Calculated properties

## monoclinic PmLuO3 [Cm, no. 8]
PBEsol results
remark: 4f moments left out
magnetic moment: 0.00 Bohr magnetons per atom

## rhombohedral Li3TlHg2Te4 [R3m, no. 160]
r2SCAN results
calculated density: 6.31 g/cc
decomposition energy (negative if stable): 10 meV per atom
cohesive energy (E_coh): 2.35 eV/atom

## (NS2Cl4)2(SO4) [P1]
r²SCAN+D4 results
mean atomic volume: 21.7 Å³/atom

## CsTiBr3 [P63/mmc]
r²SCAN+rVV10 results
calculated density: 4.47 g/cc
decomposition energy (negative if stable): -50 meV per atom
cohesive energy (E_coh): 3.74 eV/atom

## triclinic Na2NiIO6 [P1, no. 1]
r²SCAN+U results
calculated density: 4.54 g/cc
decomposition energy (negative if stable): -35 meV per atom

## orthorhombic TlAuS [Pnma, no. 62]
HSE06 results
calculated smallest valence-to-conduction band separation at the same k-point: 0.78 eV
calculated E_g (with SOC): 0.66 eV

## orthorhombic K2PdSe2 [Immm, no. 71]
PBE results
magnetic moment: 0.00 Bohr magnetons per atom

## triclinic RbCa(OH)3 [P1, no. 1]
HSE06 results
calculated E_g: 5.79 eV

## monoclinic MgAl2Cl8 (magnesium tetrachloroaluminate) [C2/c, no. 15]
r²SCAN+rVV10 results
formation enthalpy: -1.94 eV/atom

## orthorhombic HfZr4Sb4 [Cmcm, no. 63]
r2SCAN results
mean atomic volume: 22.1 Å³/atom

## trigonal Mn2Sb2O7 (manganese pyroantimonate) [P3121, no. 152]
r²SCAN+U results
mean atomic volume: 11.9 Å³/atom
experiment: volume 11.80 Å³/atom (diffraction)

## orthorhombic KMgBr3 [Pnma, no. 62]
a fit to the RPA's screening (on r²SCAN's bands) results
screening wavenumber: 1.21 Å⁻¹

## orthorhombic LiAlS2 (lithium aluminum disulfide) [Pmc21, no. 26]
HSE06 results
calculated smallest valence-to-conduction band separation at the same k-point: 4.42 eV

## monoclinic Li2TcBr6 [C2/m, no. 12]
r²SCAN+rVV10 results
maximum on-site magnetic moment: 2.18 Bohr magnetons
volume magnetization μ_0M: 0.00 T
lowest energy among non-FM spin configurations, referenced to FM: -10 meV per magnetic atom

## rhombohedral Cs2KLaCl6 [R-3, no. 148]
r²SCAN0 results
mean atomic volume: 37.0 Å³/atom

## Sc4AsP2 [C2/c]
r2SCAN results
mean atomic volume: 21.2 Å³/atom

## rock-salt holmium monoxide
r2SCAN results
calculated density: 11.16 g/cc
decomposition energy (negative if stable): 262 meV per atom
N(E_F): 0.37 per eV per atom

## monoclinic KNbOI4 [C2, no. 5]
r²SCAN+rVV10 results
magnetic moment: 0.00 Bohr magnetons per atom

## Os4Pt4In2P [P4/mmm]
r2SCAN results
calculated density: 17.48 g/cc
decomposition energy (negative if stable): 389 meV per atom
cohesive energy (E_coh): 5.76 eV/atom
N(E_F): 0.64 per eV per atom

## hexagonal CsScCl3 [P63/mmc, no. 194]
r2SCAN results
magnetic moment: 0.00 Bohr magnetons per atom

## orthorhombic Hf3Zr2Ge3 [Cmcm, no. 63]
r2SCAN results
mean atomic volume: 19.3 Å³/atom

## cubic cesium perchlorate [F-43m, no. 216]
PBE results
magnetic moment: 0.00 Bohr magnetons per atom

## rhombohedral Fe3Co4NiGa2 [R-3m, no. 166]
PBEsol results
calculated density: 8.91 g/cc
N(E_F): 0.73 per eV per atom

## rhombohedral VWN2 [R3m, no. 160]
r2SCAN results
modulus of elasticity in shear: 195 GPa
Young's modulus E: 478 GPa